r2SCAN gives Cs$_{4}$Cu$_{2}$SbBi (No. 38) a unit-cell edge length a of 7.080 angstrom, a length of lattice vector b of 11.87 angstrom and a lattice constant c of 7.917 angstrom. r2SCAN predicts that Y4Bi3 (I-43d) has a unit-cell edge length a of 9.376 angstrom. r2SCAN predicts that a Zr-for-Hf substitution (ZrHf) in MgHfPd$_{2}$ (No. 225) (1/8 substitution) has a unit-cell edge length a of 6.481 angstrom, an average distance from the dopant site to its 8 nearest neighbors of 2.827 angstrom and a volume change per atom of 0.255 %. r2SCAN predicts that Cd$_{4}$MgSTe$_{2}$Se$_{2}$ (No. 12) has a unit-cell edge length a of 12.84 angstrom, a length of lattice vector b of 5.779 angstrom, a lattice constant c of 9.154 angstrom, a density of 6.301 g/cm³, an average nearest-neighbor distance of 2.771 angstrom and a Mg–neighbour distance averaged over the 6 closest atoms of 2.854 angstrom. r2SCAN gives SnSi$_{13}$ (No. 44) a unit-cell edge length a of 3.902 angstrom, a length of lattice vector b of 27.34 angstrom and a lattice constant c of 5.521 angstrom. r2SCAN gives a Ca-for-K substitution (CaK) in Rb$_{2}$KNbO$_{4}$ (No. 121) (1/4 substitution) a unit-cell edge length a of 5.507 angstrom, a lattice constant c of 12.09 angstrom and a volume change per atom of -2.347 %. r2SCAN gives Ca$_{2}$CoTeO$_{6}$ (No. 14) a unit-cell edge length a of 5.433 angstrom, a length of lattice vector b of 5.601 angstrom and a lattice constant c of 9.405 angstrom. In experiments on it, a = 5.457 Å (295 K, X-ray and neutron powder diffraction, on the paper's own axes). PBEsol gives Mn21Au2C6 (R3m) (close pair) (remark: doubtful) a unit-cell edge length a of 7.403 angstrom, a lattice constant c of 17.89 angstrom and a closest separation of the Au atom pair of 2.563 angstrom. r2SCAN predicts that a Zr-for-Hf substitution (ZrHf) in ScHfRuCo (No. 99) (1/8 substitution) has a unit-cell edge length a of 3.195 angstrom, a lattice constant c of 6.358 angstrom, an average distance from the dopant site to its 14 nearest neighbors of 2.940 angstrom and a volume change per atom of 0.252 %. r2SCAN gives Pt$_{3}$Cu$_{2}$ (No. 164) a unit-cell edge length a of 2.714 angstrom and a lattice constant c of 10.96 angstrom. r2SCAN gives Sn substituting for Ti in TiAu2 (I4/mmm) (11.1% Sn) a unit-cell edge length a of 3.461 angstrom, a lattice constant c of 8.605 angstrom, an average distance from the dopant site to its 10 nearest neighbors of 2.875 angstrom and a volume change per atom of 1.834 %. r2SCAN predicts that a Br-for-F substitution (BrF) (site 1 of 2) in Fr$_{2}$KCdF$_{6}$ (No. 87) (1/18 substitution) has a unit-cell edge length a of 6.683 angstrom, a lattice constant c of 9.672 angstrom, a d$_{avg}$ (doped site to nearest atom) of 2.629 angstrom and a volume change per atom of 4.819 %. PBEsol predicts that SmNbO4 (C2/c) has a unit-cell edge length a of 7.086 angstrom, a length of lattice vector b of 11.03 angstrom, a lattice constant c of 5.094 angstrom, a density of 6.763 g/cm³, an average nearest-neighbor distance of 1.965 angstrom and a β (conventional cell) of 130.7 °. In the lab, SmNbO4 (C2/c) shows b = 11.18 Å (powder XRD, on the paper's own axes). HSE06 predicts that a F-for-Cl substitution (FCl) in Rb$_{4}$AuI$_{2}$Cl (No. 10) (1/4 substitution) has a unit-cell edge length a of 8.735 angstrom, a length of lattice vector b of 5.016 angstrom, a lattice constant c of 8.726 angstrom, an average distance from the dopant site to its 6 nearest neighbors of 3.208 angstrom and a volume change per atom of -2.217 %. HSE06 predicts that Sb substituting for S (site 3 of 3) in Ag2SiS3 (P21/c) (1 in 12) has a unit-cell edge length a of 6.966 angstrom, a length of lattice vector b of 6.713 angstrom, a lattice constant c of 13.84 angstrom, a d$_{avg}$ (doped site to nearest atom) of 2.524 angstrom and a volume change per atom of 4.057 %. r2SCAN predicts that Mn_{Cu} in Cu2ZnGeS3Te (Cm, #8) (on 1 of 8 sublattice sites) has a unit-cell edge length a of 7.819 angstrom, a length of lattice vector b of 7.738 angstrom, a lattice constant c of 6.746 angstrom, an average distance from the dopant site to its 4 nearest neighbors of 2.471 angstrom and a volume change per atom of 2.144 %. r2SCAN predicts that Ti substituting for Sr in SrSnO3 (Imma) (1 in 8) has a unit-cell edge length a of 5.753 angstrom, a length of lattice vector b of 7.906 angstrom, a lattice constant c of 5.849 angstrom, an average distance from the dopant site to its 5 nearest neighbors of 1.977 angstrom and a volume change per atom of 0.285 %. PBEsol predicts that MnSi2 (I4/mmm) has a unit-cell edge length a of 3.072 angstrom, a lattice constant c of 7.316 angstrom, a density of 5.344 g/cm³, an average nearest-neighbor distance of 2.411 angstrom and a smallest interatomic separation of 2.384 angstrom. Experiment gives MnSi2 (tetragonal) a density of 5.24 g/cm³. r2SCAN gives a Sn-for-Ti substitution (Sn$_\text{Ti}$) (site 1 of 4) in Ti$_{4}$V$_{3}$C$_{3}$N$_{4}$ (No. 160) (8.33% Sn doping) a unit-cell edge length a of 2.996 angstrom, a lattice constant c of 51.23 angstrom, an average distance from the dopant site to its 6 nearest neighbors of 2.226 angstrom and a volume change per atom of 1.616 %. r2SCAN predicts that a Sb-for-Se substitution (SbSe) (site 1 of 3) in Be$_{2}$ZnSe$_{3}$ (No. 9) (1/18 substitution) has a unit-cell edge length a of 6.585 angstrom, a length of lattice vector b of 11.41 angstrom, a lattice constant c of 6.505 angstrom, an average distance from the dopant site to its 4 nearest neighbors of 2.475 angstrom and a volume change per atom of 1.593 %. r2SCAN+D3(BJ) predicts that a Zr-for-Nb substitution (ZrNb) (site 2 of 2) in PtTiNb$_{2}$S$_{8}$ (No. 156) (1/8 substitution) has a unit-cell edge length a of 3.442 angstrom, a lattice constant c of 22.73 angstrom, an average distance from the dopant site to its 6 nearest neighbors of 2.537 angstrom and a volume change per atom of 0.808 %. HSE06 predicts that CaMg$_{5}$As$_{4}$ (No. 164) has a unit-cell edge length a of 4.311 angstrom, a lattice constant c of 13.84 angstrom, a density of 3.440 g/cm³, an average nearest-neighbor distance of 2.700 angstrom and a smallest interatomic separation of 2.624 angstrom. r2SCAN gives HgZn$_{2}$SeTe$_{2}$ (No. 6) a unit-cell edge length a of 7.511 angstrom, a length of lattice vector b of 4.330 angstrom and a lattice constant c of 10.60 angstrom. r2SCAN gives I substituting for Se in Cd4SSeTe2 (Amm2) (1 in 4) a unit-cell edge length a of 4.506 angstrom, a length of lattice vector b of 8.998 angstrom, a lattice constant c of 12.57 angstrom, an average distance from the dopant site to its 4 nearest neighbors of 3.074 angstrom and a volume change per atom of 2.868 %. r2SCAN predicts that Ge substituting for Ga in In3Ga2AlAs6 (Pmm2) (1 in 4) has a unit-cell edge length a of 4.194 angstrom, a length of lattice vector b of 12.51 angstrom, a lattice constant c of 5.907 angstrom, an average distance from the dopant site to its 4 nearest neighbors of 2.528 angstrom and a volume change per atom of 1.298 %. r2SCAN predicts that orthorhombic MnAl$_{6}$ has a unit-cell edge length a of 7.464 angstrom, a length of lattice vector b of 6.390 angstrom, a lattice constant c of 8.751 angstrom, a density of 3.450 g/cm³, an average nearest-neighbor distance of 2.479 angstrom and an Al–neighbour distance averaged over the 11 closest atoms of 2.758 angstrom. When it is measured, a = 7.552, b = 6.498, c = 8.87 Å (on the paper's own axes) and the density is 3.307 g/cm³ (X-ray). HSE06+D3 gives HfNAt (No. 59) a unit-cell edge length a of 3.730 angstrom, a length of lattice vector b of 4.079 angstrom, a lattice constant c of 9.848 angstrom, a density of 8.919 g/cm³, an average nearest-neighbor distance of 2.419 angstrom and an average interlayer distance d of 9.848 angstrom. PBEsol gives a P-for-Ge substitution (PGe) in Cu$_{2}$GeSe$_{3}$ (No. 8) (1/5 substitution) a unit-cell edge length a of 6.740 angstrom, a length of lattice vector b of 11.57 angstrom, a lattice constant c of 4.042 angstrom, an average distance from the dopant site to its 4 nearest neighbors of 2.400 angstrom and a volume change per atom of -0.715 %. r2SCAN predicts that an O-for-N substitution (ON) (site 1 of 3) in YSc$_{4}$N$_{5}$ (No. 166) (1/15 substitution) has a unit-cell edge length a of 3.240 angstrom, a lattice constant c of 39.72 angstrom, an average distance from the dopant site to its 6 nearest neighbors of 2.361 angstrom and a volume change per atom of -0.407 %. HSE06 gives a Te-for-Ge substitution (TeGe) (4-fold site) in monoclinic CaGe$_{2}$O$_{5}$ (1/8 substitution) a unit-cell edge length a of 6.677 angstrom, a length of lattice vector b of 9.019 angstrom, a lattice constant c of 6.878 angstrom, an average distance from the dopant site to its 4 nearest neighbors of 1.955 angstrom and a volume change per atom of 2.237 %. HSE06 gives Cu substituting for In (site 1 of 2) in monoclinic InVO4 (C2/m) (1 in 4) a unit-cell edge length a of 10.26 angstrom, a length of lattice vector b of 9.239 angstrom, a lattice constant c of 6.955 angstrom, an average distance from the dopant site to its 6 nearest neighbors of 2.058 angstrom and a volume change per atom of -3.819 %. r2SCAN predicts that Co$_{4}$Cu (No. 187) has a unit-cell edge length a of 2.471 angstrom and a lattice constant c of 20.50 angstrom.